At the HSE06 hybrid DFT level, 3R-AgInO$_2$ shows a unit cell dimension a of 3.300 Å, a lattice parameter c of 18.90 Å, a calculated density of 7.115 g/cm3, an average nearest-neighbor distance ⟨d$_{NN}$⟩ of 2.108 Å, a shortest In–neighbor distance in the first coordination shell of 2.184 Å and a first-shell In bond distance (max.) of 2.184 Å. In experiments on it, a = 3.276, c = 18.875 Å (3-layer polytype, powder X-ray diffraction).

According to r²SCAN+D3(BJ), Mo3S2Te4 (space group P3m1) (at 1.5 GPa) has a unit cell dimension a of 3.378 Å, a lattice parameter c of 20.48 Å, a calculated density of 7.074 g/cm3, an average nearest-neighbor distance ⟨d$_{NN}$⟩ of 2.611 Å, a shortest Te–neighbor distance in the first coordination shell of 2.690 Å and a first-shell Te bond distance (max.) of 2.691 Å.

According to HSE06 hybrid DFT, CuAlSSe (space group I212121) (+2% biaxial strain in the (010) plane) has a unit cell dimension a of 5.333 Å, a b lattice parameter of 5.608 Å, a lattice parameter c of 10.97 Å, a calculated density of 4.079 g/cm3, an average nearest-neighbor distance ⟨d$_{NN}$⟩ of 2.329 Å and a shortest Cu–neighbor distance in the first coordination shell of 2.351 Å.

According to r2SCAN meta-GGA, CaCu$_2$As$_2$ (space group P4/nmm, tetragonal) has a unit cell dimension a of 4.158 Å, a lattice parameter c of 10.21 Å, a calculated density of 5.969 g/cm3 and an average nearest-neighbor distance ⟨d$_{NN}$⟩ of 2.568 Å.

At the r2SCAN meta-GGA level, AuIn$_2$ (space group Pnma, orthorhombic) (-2% (001) biaxial strain) shows a unit cell dimension a of 7.371 Å, a b lattice parameter of 4.090 Å, a lattice parameter c of 8.882 Å, a calculated density of 10.58 g/cm3, an average nearest-neighbor distance ⟨d$_{NN}$⟩ of 2.843 Å and a shortest Au–neighbor distance in the first coordination shell of 2.756 Å. Experiment gives unstrained AuIn2 (Fm-3m) a density of 10.3 g/cm³.

According to r2SCAN meta-GGA, HfScIr$_2$ (space group P4$_2$/mmc, tetragonal) has a unit cell dimension a of 6.464 Å, a lattice parameter c of 6.549 Å, a calculated density of 14.75 g/cm3, an average nearest-neighbor distance ⟨d$_{NN}$⟩ of 2.804 Å, a shortest Hf–neighbor distance in the first coordination shell of 2.796 Å and a first-shell Hf bond distance (max.) of 2.811 Å.

At the r²SCAN+rVV10 level, HfPtS$_3$Te (space group P3m1, trigonal) shows a unit cell dimension a of 3.696 Å, a lattice parameter c of 11.62 Å, a calculated density of 7.214 g/cm3, an average nearest-neighbor distance ⟨d$_{NN}$⟩ of 2.530 Å, a shortest Hf–neighbor distance in the first coordination shell of 2.545 Å and a first-shell Hf bond distance (max.) of 2.564 Å.

According to DFT (PBEsol), Fe3Si (space group Fm-3m) (no spin) has a unit cell dimension a of 5.495 Å, a calculated density of 7.831 g/cm3 and an average nearest-neighbor distance ⟨d$_{NN}$⟩ of 2.379 Å. In experiments on Fe3Si (D0_3, Fm-3m), a = 5.65 Å (powder XRD). In experiments on Fe3Si (Fm-3m), the density is 7.191 g/cm³ (single crystal, 293 K).